Simulation summary

crystal, symmetry, functional, result, experiment
Al2SiO2N2, P21/m, r2SCAN, calculated band gap 3.09 eV, "Al2SiO2N2 (beta-sialon, P63/m): band gap = 5.0 eV (ceramic)"
MnNb₂S₄, Cc, r²SCAN+rVV10, spin polarisation of a current along its best direction 0.0 %; largest altermagnetic splitting 0.00 eV; mean altermagnetic splitting 0.000 eV; lead of the best altermagnetic order over the best other -0.7 meV per magnetic atom, -
K₂NiBr₂Cl₂, I4/mmm, r²SCAN+rVV10, density 3.32 g/cm³; energy above competing phases -2 meV/atom; cohesive energy 3.38 eV/atom, -
YBiThO₆, Imm2, HSE06, calculated least direct gap 1.33 eV, -
SrV₂H₆, Fd3̄m, a test of r²SCAN's magnetic order (no splitting calculated), mean altermagnetic splitting in HSE06 0.000 eV, -
stronalsite (Na₂SrAl₄Si₄O₁₆), -, r2SCAN, formation energy -3.12 eV per atom, -
Cs₂RbInCl₆, R3̄, r²SCAN+rVV10, formation energy -2.04 eV per atom, -
VCo₃, Pm3̄m, r2SCAN, magnetic moment 0.46 μB per atom, -
HgBrCl, Pnma, HSE06, calculated least direct gap 3.59 eV, -
CuZrF₆, I4/m, r²SCAN+rVV10, calculated band gap 0.96 eV, -
MnFe(BO₃)(CO₃), P2/c, r2SCAN, formation energy -1.91 eV per atom, -
Cs₂Pd₃S₄, Fmmm, r²SCAN+rVV10, volume 25.9 Å³ per atom, Cs2Pd3S4 (C2/m): volume = 25.94 Å³/atom (diffraction)